{"formula": "Cu3Ti8S16", "sg": "C2/m, monoclinic", "xc": "DFT (r2SCAN)", "plasma frequency [eV]": 2.24, "root-mean-square Fermi velocity [×10⁵ m/s]": 2.83, "ρλ [×10⁻¹⁶ Ω m²]": 30.0, "lowest free-carrier plasma energy [eV]": 1.42, "maximum plasma frequency [eV]": 2.66, "resistivity–mean free path product along the best axis [×10⁻¹⁶ Ω m²]": 21.2}
{"formula": "Li2ZnCoF6", "sg": "R3, rhombohedral", "xc": "r²SCAN+U", "atomic volume [A^3/atom]": 10.3}
{"formula": "CaPd2Ag10", "sg": "Fmmm, orthorhombic", "xc": "DFT (r2SCAN)", "real part of the relative permittivity at 633 nm": -12, "ε2 at 633 nm": 7.8}
{"formula": "Ca2Ti3O8", "sg": "C2/m, monoclinic", "xc": "r²SCAN shifted to the HSE06 gap", "long-wavelength refractive index": 2.07, "high-frequency dielectric constant ε∞": 4.27, "refractive index n (λ = 589 nm)": 2.12, "static electronic birefringence": 0.123, "birefringence (λ = 589 nm)": 0.140, "reciprocal dispersive power": 26}
{"formula": "Li3NiAl2O6", "sg": "P-1", "xc": "r²SCAN+U", "atomic volume [A^3/atom]": 8.1}
{"formula": "SrFeGe3", "sg": "I4mm, tetragonal", "xc": "DFT (r2SCAN)", "mean atoms-in-molecules (AIM) charge on Sr [e]": 1.38, "mean atoms-in-molecules (AIM) charge on Fe [e]": 0.01, "mean atoms-in-molecules (AIM) charge on Ge [e]": -0.47}
{"formula": "SrLaGa3", "sg": "Cmcm, orthorhombic", "xc": "DFT (r2SCAN)", "real part of the relative permittivity at 633 nm": 3.9, "ε2 at 633 nm": 19}
{"formula": "Mg4MnO5", "sg": "C2/m, monoclinic", "xc": "r²SCAN+U", "conduction-band effective mass at 14° from [10−1] [m_e]": 0.36, "conduction-band effective mass normal to that direction [m_e]": 0.37}
{"formula": "Cs2BeSe2", "sg": "Cmmm", "xc": "r²SCAN+rVV10", "average electron effective mass [m_e]": 0.57}
{"formula": "C16H10AgClN2O4", "sg": "Pc", "xc": "hybrid DFT (HSE06)", "calculated VBM–CBM gap [eV]": 2.87}
{"formula": "Li2PaIrO6", "sg": "R-3, rhombohedral", "xc": "DFT (r2SCAN)", "atomic volume [A^3/atom]": 11.5}
{"formula": "SrPdAg", "sg": "Cmcm, orthorhombic", "xc": "DFT (r2SCAN)", "per-atom electron population of the occupied Pd(4d) states": 9.7, "Pd 4d-band center vs. EF (occupied states) [eV]": -2.52, "per-atom electron population of the occupied Ag(4d) states": 9.9, "Ag 4d-band center vs. EF (occupied states) [eV]": -4.87}
{"formula": "RuPt2Sn4", "sg": "R-3m, rhombohedral", "xc": "DFT (r2SCAN)", "C_abs/V of a small sphere in water (400–700 nm) [μm²/μm³]": 13, "C_abs/V of a small sphere in water (700–1350 nm) [μm²/μm³]": 5.9}
{"formula": "TeSO4", "sg": "Cc, monoclinic", "xc": "DFT (r2SCAN)", "r2SCAN gap without SOC [eV]": 3.34}
{"formula": "Sr2PdAu3Bi4", "sg": "P-4m2, tetragonal", "xc": "r²SCAN+rVV10", "real part of the relative permittivity at 633 nm": 0.99, "ε2 at 633 nm": 18}
{"formula": "ThCu5In", "sg": "Pnma, orthorhombic", "xc": "DFT (r2SCAN)", "Fermi-level DOS including spin-orbit effects [per eV per atom]": 0.36}
{"formula": "Zr2CSe", "sg": "R3m", "xc": "DFT (r2SCAN)", "real part of the relative permittivity at 633 nm": 4.1, "ε2 at 633 nm": 13}
{"formula": "Y2Co3Al9", "sg": "Cmcm, orthorhombic", "xc": "DFT (r2SCAN)", "heat of formation [eV/atom]": -0.53}
{"formula": "C10H8ClN3O2", "sg": "P-1, triclinic", "xc": "r²SCAN+rVV10", "shear modulus of elasticity [GPa]": 4.9, "Young's modulus E [GPa]": 12.8, "Poisson ratio (ν)": 0.31, "ρ [g cm⁻³]": 1.55, "bulk modulus under hydrostatic loading [GPa]": 10.5, "elastic anisotropy index Aᵁ": 5.4}
{"formula": "Cr2Mn2Fe2GeSi", "sg": "P-4m2, tetragonal", "xc": "DFT (r2SCAN)", "slope of ln(magnetic moment) vs. ln(volume)": 1.12, "bulk modulus under hydrostatic loading [GPa]": 107}
{"formula": "MgAuAl4Ge2", "sg": "R-3m", "xc": "DFT (r2SCAN)", "interband ε2 at 0.5 eV": 21, "interband ε2 at 0.75 eV": 19, "interband ε2 at 1 eV": 11, "interband ε2 at 1.25 eV": 9.1, "interband ε2 at 1.5 eV": 10, "interband ε2 at 2 eV": 13}
{"formula": "Ca2PdIn", "sg": "R3m, rhombohedral", "xc": "r²SCAN+rVV10", "lightness (L*)": 73, "a* value": 5, "b*": 8, "chroma C*": 10}
{"formula": "La2CoMnO6", "sg": "C2/m, monoclinic", "xc": "r²SCAN+U", "electron effective mass along the b axis [m_e]": 0.92, "electron effective mass at 3° from the c axis [m_e]": 1.1, "effective electron mass at 3° to the a* axis [m_e]": 2.1}
{"formula": "NaAl11O17", "sg": "R3m, rhombohedral", "xc": "DFT (r2SCAN)", "atomic volume [A^3/atom]": 10.6, "expt.": "NaAl11O17 (P63/mmc): volume = 10.53 Å³/atom (diffraction)"}